Simulation summary

MnScCrO<sub>8</sub> [Pmmn] / r2SCAN+rVV10 / crystal density: 2.50 g/cm^3 / E<sub>coh</sub> per atom: 5.09 eV/atom
Al<sub>4</sub>RhF<sub>15</sub> [R32] / r²SCAN / incompressibility: 52 GPa
Bi3O2S2I [P4nc] / r2SCAN+D4 / formation energy from the elements: -0.89 eV/atom
Al<sub>4</sub>Cr<sub>5</sub>Se<sub>12</sub> [P2/m] / r2SCAN+U+rVV10 / crystal density: 4.63 g/cm^3 / E<sub>compound</sub> − E<sub>competing</sub> phases: 28 meV atom⁻¹ / density of states at the Fermi energy: 0.15 per eV per atom
SrBiSbO<sub>6</sub> [P312] / the study of doping limits (r2SCAN, against HSE06's band edges) / p-type doping limit above the VBM: 1.70 eV / CBM energy minus n-type Fermi-level pinning energy: -0.82 eV
As<sub>9</sub>S<sub>7</sub> [P1] / DD-r2SCANH with spin-orbit coupling / calculated band-gap energy: 2.52 eV
CaSnS2 [P21/m] / HSE06+D3 / formation energy from the elements: -1.45 eV/atom
Dy<sub>3</sub>InSe<sub>6</sub> [Pnnm], gap: HSE06, wavelength: 589, thickness: 500 / an independent-particle absorption spectrum (r2SCAN, shifted to HSE06's gap) (remark: 4f levels left out) / calculated optical absorption edge minus bandgap: 0.43 eV / index of refraction n for 589 nm light: 3.37 / optical birefringence at 589 nm: 0.158
Hf3TaSi4As4 [P4mm] / r²SCAN / formation energy from the elements: -0.70 eV/atom
CoTi2Ta2NbO12 [Cmm2] / r²SCAN / formation energy from the elements: -2.91 eV/atom
Li<sub>5</sub>Ni<sub>2</sub>Co<sub>3</sub>O<sub>10</sub> [P-1] / r2SCAN+U / crystal density: 4.92 g/cm^3 / E<sub>compound</sub> − E<sub>competing</sub> phases: 32 meV atom⁻¹
eskolaite (Cr<sub>2</sub>O<sub>3</sub>) / HSE06 / calculated direct gap E<sub>g</sub>^dir: 4.56 eV; vs experimental value: Cr2O3 (corundum, R-3c): smallest direct gap 3.2 eV (film, 300 K, UV-Vis-IR absorption)
PrNb<sub>2</sub>Al<sub>20</sub> [Fd-3m] / r²SCAN / formation energy from the elements: -0.22 eV/atom
Hf7B10N2 [P-6m2] / PBEsol / incompressibility: 266 GPa
ScZr4N5 [I4/m] / r²SCAN / shear modulus: 167 GPa / Young's modulus: 411 GPa
RbHf2N3 [P-3m1] / PBEsol / incompressibility: 141 GPa